Calculated properties

* HfSiC2 [P3m1], -1% uniaxial strain along [0001]: DFT (r2SCAN) directionally averaged hole effective mass (harmonic mean) 1.477 m_e, strain energy per atom 0.764 meV per atom, uniaxial tensile stress (negative in compression) -1.756 GPa
* orthorhombic Ga4P3Sb [Amm2], +0.5% uniaxial strain along [100]: LAK computed lowest direct bandgap 0.541 eV
* Fe2CoGa [Fm-3m]: DFT-PBE (remark: doubtful: it includes the strain energy of another functional's geometry) formation energy from the elements -0.01 eV/atom
* tetragonal Ba2Mn3As2O2 [I-4m2]: DFT-PBEsol volume 18.1 A^3/atom
* thortveitite-type Mn2P2O7, -0.5% biaxial strain in the (100) plane: DFT (LDA) maximum local spin moment 4.364 μB, strain energy per atom 0.437 meV per atom, average in-plane stress (tensile positive) -1.050 GPa
* tetragonal Li6O2ClBr [P4/mmm], -2% biaxial strain in the (001) plane: DFT (r2SCAN) softest optical mode frequency at q = 0 (negative if unstable) 120.1 1/cm
* L12-ordered Fe3Pt: DFT-PBE density of electronic states g(E) within roughly 0.2 eV on either side of the Fermi level 1.093 states/eV per atom, average vF 3.139 10⁵ m/s, spin polarisation of the electronic states near the Fermi level -65.47 %, maximum local spin moment 2.796 μB [measured: ordered moment = 2.7 μB (for Fe)]
* orthorhombic MgCd2ZnSe4 [Imm2]: HSE06@PBE computed band gap 1.88 eV
* tetragonal WMoO6 [P4mm], at 3 GPa: DFT-PBE volume 14.1 A^3/atom
* trigonal Sn3TiS4Se4 [P-3m1]: vdW-DF computed lowest direct bandgap 0.402 eV
* GeSi5 [I-4m2], -1.5% biaxial strain in the (110) plane, other dimensions held: DFT-PBEsol mean nearest-neighbour (NN) spacing 2.342 Å, minimum first-shell coordination distance d_min of Ge 2.371 Å, longest Ge–X distance (X = first-shell neighbor) 2.371 Å
* Pt [Fm-3m]: DFT-PBE density of electronic states g(E) within roughly 0.2 eV on either side of the Fermi level 1.893 states/eV per atom, average vF 4.003 10⁵ m/s, polycrystalline shear modulus in the Voigt-Reuss-Hill approximation 58.14 GPa, Young's modulus (Voigt–Reuss–Hill average) 161.7 GPa, elastic constant C11 303.0 GPa, elastic constant C12 216.9 GPa [measured: shear modulus = 60.9 GPa (annealed), Young's modulus = 168 GPa (fcc), C11 = 347 GPa (cubic, single crystal, 298 K), C12 = 250.7 GPa (fcc, 298 K)]
* Li3CuF6 [Pna21]: LDA+U maximum local spin moment 1.138 μB
* rhombohedral LiCu3O2 [R-3m], at 2.5 GPa: PBE+D3(BJ) directionally averaged hole effective mass (harmonic mean) 0.527 m_e
* trigonal Sn3S2Se [P-3m1]: DFT (r2SCAN) density 5.439 g/cm³, mean nearest-neighbour (NN) spacing 2.927 Å, lattice parameter a 4.159 Å, c-axis lattice parameter 10.18 Å, mean Sn-site bond distance (CN = 6) 2.940 Å
* orthorhombic SnSi5 [Imm2], -2% biaxial strain in the (001) plane: DFT-PBEsol (remark: without LO-TO splitting) highest Γ-point phonon frequency 510 1/cm
* cubic Ga4P [P-43m]: rSCAN density of electronic states g(E) within roughly 0.2 eV on either side of the Fermi level 0.342 states/eV per atom
* tetragonal InNbO4 [I-4m2]: MACE-MPA-0 (machine-learned potential) volume 14.6 A^3/atom [measured: InNbO4 (P2/c): volume = 11.96 Å³/atom (diffraction)]
* TiSSe, sheet: SCAN ionization potential 6.70 eV
* tetragonal LuSi2TaO8 [I-4], +2.4% biaxial strain in the (001) plane: DFT-PBEsol computed lowest direct bandgap 3.167 eV
* rhombohedral InGa2AlO6 [R3], -1% biaxial strain in the (0001) plane: DFT-PBE lattice parameter a 5.092 Å, c-axis lattice parameter 13.75 Å, density 6.087 g/cm³, mean nearest-neighbour (NN) spacing 1.943 Å, minimum first-shell coordination distance d_min of In 2.092 Å, longest In–X distance (X = first-shell neighbor) 2.283 Å
* hexagonal In2SeS [P-6m2]: PET-OMat-S+D3(BJ) (machine-learned potential) polycrystalline shear modulus in the Voigt-Reuss-Hill approximation 16.10 GPa, Young's modulus (Voigt–Reuss–Hill average) 41.20 GPa, elastic constant C11 70.94 GPa, elastic constant C12 27.01 GPa, elastic constant C13 13.80 GPa, elastic constant C33 42.42 GPa
* ferroelectric LiNbO3: HSE06@PBE computed lowest direct bandgap 5.494 eV [measured: smallest direct gap = 4.12 eV (optical absorption)]
* trigonal CdZn5SeTe5 [P3m1]: HSE06@PBE computed band gap 1.21 eV